Calculated properties

With hybrid DFT (HSE06), we obtain for NiMgSiO₄ (Pnma) a max. abs. magnetic moment per Ni atom (within atomic spheres) of 1.73 Bohr magnetons.
Calculations on KAgFeCl₅ (potassium silver iron chloride) (C2/c) with hybrid DFT (HSE06) yield a max. abs. magnetic moment per Fe atom (within atomic spheres) of 3.93 Bohr magnetons and a max. abs. magnetic moment per Cl atom (within atomic spheres) of 0.14 Bohr magnetons.
With hybrid DFT (HSE06), we obtain for V2O3F3 (P1) a max. abs. magnetic moment per V atom (within atomic spheres) of 0.70 Bohr magnetons and a max. abs. magnetic moment per O atom (within atomic spheres) of 0.11 Bohr magnetons.
Calculations on Mn(VO)2(PO4)2 (P21/c) with hybrid DFT (HSE06) yield a max. abs. magnetic moment per Mn atom (within atomic spheres) of 4.18 Bohr magnetons and a max. abs. magnetic moment per V atom (within atomic spheres) of 0.78 Bohr magnetons.
With hybrid DFT (HSE06), we obtain for V3(PO4)4 (P21/c) a max. abs. magnetic moment per V atom (within atomic spheres) of 0.80 Bohr magnetons.
With hybrid DFT (HSE06), we obtain for double perovskite ReFeMn₂O₆ a max. abs. magnetic moment per Mn atom (within atomic spheres) of 4.16 Bohr magnetons, a max. abs. magnetic moment per Fe atom (within atomic spheres) of 3.46 Bohr magnetons and a max. abs. magnetic moment per Re atom (within atomic spheres) of 0.48 Bohr magnetons. As measured, ReFeMn2O6 (P21/c) has an ordered moment of 3.84 μB (for Mn, 1.5 K, neutron powder diffraction) and an ordered moment of 4.86 μB (for Fe, 1.5 K, neutron powder diffraction).
Calculations on Pa2H2SeS2 (R-3m) with hybrid DFT (HSE06) yield a max. abs. magnetic moment per Pa atom (within atomic spheres) of 0.75 Bohr magnetons.
With hybrid DFT (HSE06), we obtain for Tl₂Cu₂NiF₆ (thallium copper nickel fluoride) (C2/m) a max. abs. magnetic moment per Ni atom (within atomic spheres) of 1.75 Bohr magnetons.